DFT results

VWMoSi6 in Fmm2
functional: GGA-PBEsol
calculated band-gap energy: 0.0 eV

Sn1 Te5 Zn4 in P3m1, trigonal
functional: r2SCAN+rVV10
calculated band-gap energy: 0.0 eV

C2 Cs1 Cu1 in P4/mmm, tetragonal
functional: HISS+SOC
calculated band-gap energy: 3.2 eV

L21 TaNi2Al, (001)-plane biaxial strain: +1%, cell clamped out of plane
functional: r²SCAN
calculated band-gap energy: 0.0 eV
experiment: unstrained TaNi2Al (Heusler, Fm-3m): band gap 0 eV (a metal, no gap)

Ba6 S8 Sn1 in Fm-3m, cubic
functional: HSE
calculated band-gap energy: 1.9 eV

Ge1 Hf1 O8 Ti2 in C2/m, monoclinic
functional: HSE
calculated band-gap energy: 3.4 eV

Pt2InSn in P4/mmm
functional: HSE
calculated band-gap energy: 0.0 eV

Bi2 Cd1 Li2 Mg1 in P-4m2, tetragonal
functional: r2SCAN+D3(BJ)
calculated band-gap energy: 0.3 eV

Hf3MoC2Si2 in P3m1
functional: LDA (VWN)
calculated band-gap energy: 0.0 eV

lutetium orthovanadate in Cmcm, orthorhombic
functional: DD-r2SCANH
calculated band-gap energy: 6.0 eV
experiment: LuVO4 (I41/amd): band gap 3.8 eV (single crystal)

Au2SbAsS4 in P1
functional: evGW0@r2SCAN
calculated band-gap energy: 1.4 eV

NiO2F2 in P-1, +1.2% uniaxial strain along [010]
functional: vdW-DF
calculated band-gap energy: 0.7 eV

ScInWO6 in P-31c
functional: GGA-PBEsol
calculated band-gap energy: 2.6 eV

Cs2Bi2O5 in P1, -1.5% uniaxial strain along [100]
functional: HSE
calculated band-gap energy: 2.4 eV

2H-SnS2 in P-3m1
functional: vdW-DF2
calculated band-gap energy: 0.5 eV
experiment: band gap 2.2 eV (2H, indirect)

Cd1 Li1 Nb1 Pt1 in F-43m, cubic, at the lattice parameters of LiNbPtZn
functional: DFT-LDA
calculated band-gap energy: 0.6 eV

Ir1 Rb1 S2 in R-3m, rhombohedral
functional: CAM-B3LYP
calculated band-gap energy: 5.1 eV

two-layer pseudowollastonite (calcium metasilicate), +2.4% uniaxial deformation along [001]
functional: HSE
calculated band-gap energy: 6.5 eV

CdCP2 in P21/c, on the lattice of HgCP2
functional: rVV10
calculated band-gap energy: 0.6 eV

Ba2 O9 Sr1 W2 in R-3m, rhombohedral
functional: HSE
calculated band-gap energy: 4.1 eV

Br4 Cs1 Ge1 Rb1 in I4mm, tetragonal, biaxially strained by -1% in the (110) plane
functional: HSEsol
calculated band-gap energy: 1.6 eV

hafnium(IV) nitride in C2/m, monoclinic, biaxially strained by -1.5% in the (001) plane
functional: HSE
calculated band-gap energy: 1.8 eV
experiment: unstrained Hf3N4 (I-43d): band gap 2.05 eV (soft X-ray absorption and emission spectroscopy)

WNi2Al3 in P4/mmm
functional: HSE
calculated band-gap energy: 0.0 eV

C2 Si1 Ti1 in P3m1, trigonal
functional: DSH
calculated band-gap energy: 1.9 eV

Hf2 N2 Se1 in P63/mmc, hexagonal
functional: HSE
calculated band-gap energy: 1.4 eV

Ba1 Hg1 In1 Pd1 in R3m, rhombohedral
functional: HSEsol
calculated band-gap energy: 0.0 eV

Cu1 Pt2 W1 in P4/mmm, tetragonal, biaxially strained by -1.5% in the (100) plane
functional: rev-vdW-DF2
calculated band-gap energy: 0.0 eV

NaLi2BrI2 in I4/mmm, at 2 GPa
functional: AM05
calculated band-gap energy: 4.2 eV

Nb5 O12 Ta1 Zr2 in P1, triclinic
functional: DD-RSH-CAM
calculated band-gap energy: 2.3 eV

cesium hexafluorotitanate in P-3m1, trigonal, at the lattice parameters of Cs2HfF6
functional: r2SCAN+SOC
calculated band-gap energy: 5.5 eV

Cd3 Mg2 S4 Se1 in Imm2, orthorhombic, at the lattice parameters of Mg2Zn3S4Se
functional: HSE
calculated band-gap energy: 3.2 eV

Ca1 Na2 S1 Sn1 Te3 in Cm, monoclinic
functional: optB88-vdW
calculated band-gap energy: 0.9 eV